First-principles data

When tetragonal SrScAg2 (P4/mmm, no. 123) is calculated with PBEsol+SOC, the Fermi velocity averaged over the Fermi surface is 3.899 10⁵ m/s.
When orthorhombic Al3AsSb2 (Imm2, no. 44) (under an applied pressure of 4.5 GPa) is calculated with HSE06, the calculated lowest direct band-gap energy E_dir is 1.647 eV.
When monoclinic VTiSiGe3 (C2, no. 5) is calculated with rev-vdW-DF2, the near-Fermi-level density of states (DOS, window half-width ≈ 0.2 eV) is 0.412 states/eV per atom.
When monoclinic Ca4H6BrCl (C2/m, no. 12) (+1.5% biaxial strain parallel to (010)) is calculated with LDA, the calculated E_gap is 1.21 eV.
We ran PBEsol on hexagonal HfTiAl6 (P-6m2, no. 187) and found that its lowest q = 0 optical phonon frequency ν_opt (minus sign if imaginary) is 113.9 cm⁻¹, its phonon-induced electrical resistivity parallel to the basal plane at room temperature is 27.54 micro-ohm cm, its e-ph resistivity at room temperature (I ∥ c) is 19.29 micro-ohm cm, its EPC constant λ is 0.429 and its electron mean free path at room temperature is 5.810 nm.
We ran HSE06 on VMoSi2Ge2 (Cm) and found that its calculated E_gap is 0.00 eV.
We ran SevenNet-0 (machine-learned potential) on orthorhombic TiWRhAl3 (Amm2, no. 38) and found that its bulk modulus B is 165 GPa.
We ran HSE06 on Y10PN (P2/m) and found that its near-Fermi-level density of states (DOS, window half-width ≈ 0.4 eV) is 0.968 states/eV per atom.
When hexagonal GeSiC2 (P-6m2, no. 187) (+1% [1-100] uniaxial strain) is calculated with rev-vdW-DF2, the lowest q = 0 optical phonon frequency ν_opt (minus sign if imaginary) is 42.93 cm⁻¹, the average lattice thermal conductivity at room temperature is 54.87 W/m·K, the lattice thermal conductivity κ⊥ (normal to c) at room temperature is 81.47 W/m·K, the c-axis lattice thermal conductivity at room temperature is 1.681 W/m·K and the isotropic average of the lattice thermal conductivity tensor at room temperature in the absence of isotopic disorder is 58.02 W/m·K.
We ran PET-OMat-S (machine-learned potential) on orthorhombic Ag4Al (Cmmm, no. 65) and found that its lowest q = 0 optical phonon frequency ν_opt (minus sign if imaginary) is 62.90 cm⁻¹.
When BiIn3Se6 (Pm) is calculated with PET-OMat-S+D3(BJ) (machine-learned potential) (remark: without LO-TO splitting), the ω_max(Γ) is 198 cm⁻¹.
We ran r2SCAN on coesite (silicon(IV) oxide) (-1.2% biaxial strain parallel to (100)) and found that its strain energy is 2.327 meV atom⁻¹ and its average in-plane stress (tensile positive) is -2.744 GPa.
In experiments on BiInO3 (Pna21), the volume is 13.99 Å³/atom (diffraction). When monoclinic bismuth indate (BiInO3) (Cm, no. 8) is calculated with HSE06, the V/N is 16.4 Å3/atom.
We ran PET-OMat-S (machine-learned potential) on tetragonal ScZrRh6 (P4/mmm, no. 123) and found that its V/N is 15.3 Å3/atom.
When tetragonal LaSn2 (I41/amd, no. 141) is calculated with r2SCAN, the near-Fermi-level density of states (DOS, window half-width ≈ 0.2 eV) is 0.468 states/eV per atom.
We ran MACE-MPA-0 (machine-learned potential) on rhombohedral W4Ru3 (R3m, no. 160) and found that its Voigt–Reuss–Hill shear modulus is 54.67 GPa, its Young's modulus E in the Hill approximation is 153.8 GPa, its single-crystal elastic constant C11 is 410.1 GPa, its single-crystal elastic constant C12 is 222.2 GPa, its single-crystal elastic constant C13 is 198.3 GPa and its single-crystal elastic constant C33 is 418.4 GPa.